Ba4Ru3O10 (Cmce) was studied in DFT (LDA), where its spin moment of Ru equals 0.17 μB. In the lab, it shows an ordered moment of 1 μB (for Ru, roughly, the largest, on the Ru at the trimers' ends). 9R-BaRuO3 (R-3m) was studied in optB88-vdW, where its spin moment of Ru equals 0.41 μB. rutile RuO2 was studied in HSE06+D3, where its spin moment of Ru equals 1.05 μB.